Calculated properties

With LDA, we obtain for tetragonal HfZrTi2O8 (space group I-4, No. 82) (biaxially strained by +1.2% in the (001) plane) a calculated smallest direct gap of 3.070 eV. With r2SCAN, we obtain for rhombohedral CoNi3 (space group R-3m, No. 166) (ε_biax = +3% in the (0001) plane, all other strains zero) a density of states within about 0.2 eV of the Fermi level of 1.170 states/eV per atom, a mean Fermi velocity of 3.160 10⁵ m/s, a spin polarisation near the Fermi level of -75.90 % and a largest spin moment on one atom of 1.941 μB. When unstrained CoNi3 (alloy, Fm-3m) is measured, the ordered moment is 1.9 μB (for Co, neutron diffuse scattering). Calculations on tetragonal Bi2O2Se (bismuth oxyselenide) (space group I4/mmm, No. 139) with PBEsol yield a lattice constant a of 3.877 Å, a lattice constant c of 12.15 Å, a density of 9.615 g/cm³ and a mean distance to the nearest neighbour of 2.506 Å. In experiments on it, a = 3.88, c = 12.16 Å (tetragonal layered). With PBE, we obtain for rhombohedral ScInGa2O6 (space group R3, No. 146) (biaxially strained by +2% in the (0001) plane) a volume of 12 Å³/atom. With PET-OMat-S (machine-learned potential), we obtain for monoclinic Ga6AlSb7 (space group Cm, No. 8) a formation energy of -0.1 eV/atom. Calculations on monoclinic Hf2N2O (space group C2/c, No. 15) with PBEsol yield a hole mass (harmonic mean over directions) of 0.676 m_e. With SevenNet-l3i5 (machine-learned potential), we obtain for tetragonal CrMnSe2 (space group P4/mmm, No. 123) a bulk modulus of 42 GPa. Calculations on rhombohedral Li2NbBiO6 (space group R3, No. 146) (biaxially strained by -1% in the (0001) plane) with CHGNet 0.3.0 (machine-learned potential) yield a volume of 13 Å³/atom. With PET-OMAD-S+D3(BJ) (machine-learned potential), we obtain for trigonal InGa3Se4 (space group P3m1, No. 156) a shear modulus (Hill average) of 21.89 GPa, a Young's modulus (Hill average) of 54.80 GPa, an elastic constant C11 of 88.78 GPa, an elastic constant C12 of 28.53 GPa, an elastic constant C13 of 14.71 GPa and an elastic constant C33 of 52.95 GPa. With PBE, we obtain for tetragonal BaFe2PbO6 (space group P4/mmm, No. 123) (biaxially strained by -1.6% in the (001) plane) a magnetic moment of 0.7 μB/atom. With PBEsol, we obtain for cubic BaTiO3 (space group Pm-3m) a density of 6.176 g/cm³, a mean distance to the nearest neighbour of 2.151 Å, a lattice constant a of 3.973 Å and a mean distance from the Ba site to its 12 nearest neighbours of 2.809 Å. Measurements on it find a density of 6.02 g/cm³ (cubic) and a = 4.01 Å (cubic perovskite, just above 120 C). Calculations on monoclinic Na2Zn2O3 (space group P2_1/c, No. 14) (ε_biax = -3.6% in the (100) plane, all other strains zero) with PBEsol yield an electron effective mass of 0.25 m_e.